Computed values

Calculations on Fe$_{6}$InSi [#166] (spin-unpolarized) with PBEsol yield a V/N of 11.5 Å³/atom.
With PBEsol, we obtain for AuCu$_{5}$ [#189] a V/N of 12.4 Å³/atom.
With r2SCAN, we obtain for Au$_{3}$NbS$_{3}$Se [#160] a V/N of 26.2 Å³/atom.
Calculations on CrAu$_{3}$ [#221] (+1% equibiaxial strain in (001)) with LDA yield a V/N of 16.1 Å³/atom.
Calculations on Nb$_{4}$Co$_{3}$Ni$_{3}$Cu$_{2}$ [#6] (+0.8% equibiaxial strain in (001)) with PET-MAD-S 1.6 (machine-learned potential) yield a V/N of 12.9 Å³/atom.
Calculations on PdNi8CuSn2 [P3m1] with r2SCAN yield a V/N of 12.4 Å³/atom.
Calculations on Y$_{2}$TaN$_{3}$O [#71] (under an applied pressure of 5 GPa) with r2SCAN yield a V/N of 13.2 Å³/atom.
Calculations on Cu$_{7}$Cd [#225] with r2SCAN+SOC yield a V/N of 12.5 Å³/atom.
Calculations on SnGeCSi$_{5}$ [#16] ([001] axis strained uniaxially by -3%) with PBEsol yield a V/N of 18.7 Å³/atom.
With PBEsol, we obtain for CdMgSe2 [P3m1] a V/N of 27.2 Å³/atom.
Calculations on Sn$_{3}$Mg$_{2}$Se$_{2}$Te$_{3}$ [#71] (-1.5% equibiaxial strain in (001)) with r2SCAN yield a V/N of 27.5 Å³/atom.
Calculations on Gd3AlO [P-4m2] with SevenNet-0 (machine-learned potential) yield a V/N of 22.2 Å³/atom.
With PBEsol, we obtain for FeTi2S4 [Fd-3m] (at 6 GPa) a V/N of 16.2 Å³/atom.
Measurements on C11H13ClN2O (P-1) find a volume of 9.93 Å³/atom (296 K, diffraction). Calculations on C11H13ClN2O [P-1] with r2SCAN+D3(BJ) yield a V/N of 9.4 Å³/atom.
With r2SCAN, we obtain for Mo$_{5}$Al$_{2}$C$_{2}$N [#166] a V/N of 12.7 Å³/atom.
In experiments on BaTiO3 (R3m), the volume is 12.83 Å³/atom (diffraction). With PBEsol, we obtain for barium titanate (BaTiO$_{3}$) [#87] a V/N of 15.0 Å³/atom.